Computed values

* Ge4ScBi3Te10 (No. 6), +0.75% biaxial strain in the (001) plane: r2SCAN meta-GGA calculated minimum direct band gap 0.533 eV
* InAlN2 (P3m1): revTPSS calculated minimum direct band gap 0.746 eV [experiment: Al0.5In0.5N (alloy, wurtzite, P63mc): optical gap = 2.56 eV (film, sputtered on sapphire, degenerate n-type 10^20-10^21 cm-3, Burstein-Moss shifted)]
* ZnO (F-43m): GW (G₀W₀@PBE) calculated minimum direct band gap 1.651 eV [experiment: band gap = 3.27 eV (zinc blende)]
* Zn2Mg (No. 15): r2SCAN meta-GGA density of states N(E) averaged over approximately EF ± 0.2 eV 0.243 states/eV per atom
* ReLiO4 (No. 227): DFT (PBEsol) directional harmonic mean hole mass ⟨1/mh*⟩⁻¹ 2.582 m₀
* NiPtV (No. 47), +3% biaxial strain in the (001) plane: DFT (PBEsol) density of states N(E) averaged over approximately EF ± 0.2 eV 0.893 states/eV per atom, energy relative to the unstrained structure 32.33 meV/atom, average in-plane normal stress (+ tensile, − compressive) 12.89 GPa
* Ta2Ti3 (No. 156): EAM (force field) (remark: without LO-TO splitting) top zone-centre optical mode 271 cm⁻¹
* Ca2YV3O8 (P-1): PBE+U net spin moment 0.43 μB per atom
* Hf3ZrTi2N6 (Pm), +0.75% biaxial strain in the (001) plane: PET-OMAD-S (machine-learned potential) energy relative to the unstrained structure 1.457 meV/atom, average in-plane normal stress (+ tensile, − compressive) 2.876 GPa
* L12 Cu3Au, at 12 GPa: DFT (PBEsol) atomic volume 12.1 Å3/atom [experiment: Cu3Au (Pm-3m) at ambient pressure: volume = 13.08 Å³/atom (diffraction)]
* antifluorite K2Te, at 2 GPa: GW (G₀W₀@LDA) calculated minimum direct band gap 3.914 eV
* hexagonal Co3N: DFT (PBEsol) (remark: doubtful) ΔEf -0.05 eV/atom
* Ta2HfMgO8 (No. 5): DFT (PBE) (remark: doubtful) directional harmonic mean hole mass ⟨1/mh*⟩⁻¹ 2.734 m₀
* LiInO (No. 123), +0.5% biaxial strain in the (001) plane: DFT (PBEsol) lattice constant a 2.996 angstrom, lattice constant c 4.455 angstrom, density 5.721 g cm⁻³, mean nearest-neighbour distance 2.155 angstrom, shortest center-to-vertex distance in the Li coordination polyhedron 2.118 angstrom, longest Li bond length in the first coordination shell 2.118 angstrom
* WHfN2 (No. 174), +2.4% biaxial strain in the (0001) plane: SevenNet-l3i5 (machine-learned potential) atomic volume 12.1 Å3/atom
* Mg3S2Se (No. 119): PET-OMat-S (machine-learned potential) elastic constant C44 24.84 GPa, Poisson's ratio νH in the Hill approximation 0.345, polycrystalline longitudinal sound velocity 5.477 km s⁻¹, shear sound speed (polycrystalline) 2.664 km s⁻¹, Debye temperature from elastic wave velocities 307.6 K
* Pt2CsS3 (No. 166): DFT (PBEsol) directional harmonic mean hole mass ⟨1/mh*⟩⁻¹ 1.297 m₀
* GeSi9C2 (Pm), +2% uniaxial strain along [100]: DFT (PBEsol) longest C bond length in the first coordination shell 2.049 angstrom, avg. transverse strain εT -0.622 %
* AgW4 (No. 69), +2.4% biaxial strain in the (001) plane: EAM (force field) energy relative to the unstrained structure 26.11 meV/atom, average in-plane normal stress (+ tensile, − compressive) 10.21 GPa
* ZnSnO3 (R3c), +1% biaxial strain in the (0001) plane: DFT (PBE) (remark: doubtful) ε(0) 19.0
* Fe2Ni3 (R-3m): MACE-MPA-0 (machine-learned potential) (remark: without LO-TO splitting) top zone-centre optical mode 274 cm⁻¹
* ZrW3TiC5 (R3m), at 12 GPa: DFT (PBEsol) density of states N(E) averaged over approximately EF ± 0.2 eV 0.422 states/eV per atom
* TiZrBa2O6 (No. 123), -3% uniaxial strain along [110]: rigid-ion Morse (force field) atomic volume 13.6 Å3/atom
* rock-salt VC (Fm-3m): PET-OMat-S (machine-learned potential) shear modulus (VRH average) 215.1 GPa, VRH-averaged elastic modulus E 511.7 GPa, elastic constant C11 595.5 GPa, elastic constant C12 114.0 GPa, elastic constant C44 199.6 GPa, Poisson's ratio νH in the Hill approximation 0.189 [experiment: shear modulus = 159 GPa, Young's modulus = 434 GPa (297 K), Poisson's ratio = 0.22 (cubic)]
* Sn2ZrBa3O9 (No. 123): DFT (PBEsol) ΔEf -2.68 eV/atom
* beta-brass (CuZn) (Pm-3m): WC atomic volume 12.3 Å3/atom [experiment: volume = 12.77 Å³/atom (diffraction)]
* VIrO3 (No. 161): DFT (PBE) (remark: not the ground state; doubtful: the gap is so narrow that the bands may be inverted) directional harmonic mean hole mass ⟨1/mh*⟩⁻¹ 3.889 m₀
* SnCdO3 (No. 155): PBE+D3 (remark: doubtful: it includes the strain energy of another functional's geometry) ΔEf -1.56 eV/atom
* Ga3In2P5 (No. 160): GFN1-xTB (tight binding) shear modulus (VRH average) 33.10 GPa, VRH-averaged elastic modulus E 85.89 GPa, elastic constant C11 117.1 GPa, elastic constant C12 46.40 GPa, elastic constant C13 43.03 GPa, elastic constant C33 138.4 GPa
* WO3 (No. 221), -2% biaxial strain in the (110) plane: DFT-LDA atomic volume 13.0 Å3/atom [experiment: unstrained WO3 (P21/c): volume = 13.24 Å³/atom (diffraction)]
* MoTiCN (No. 8), -3.6% biaxial strain in the (001) plane, other dimensions held: DFT-LDA density of states N(E) averaged over approximately EF ± 0.4 eV 0.355 states/eV per atom, energy relative to the unstrained structure 62.51 meV/atom, average in-plane normal stress (+ tensile, − compressive) -28.74 GPa
* Ge2N2O (No. 44), +3% uniaxial strain along [010], other dimensions held: HSE06@PBE calculated minimum direct band gap 3.799 eV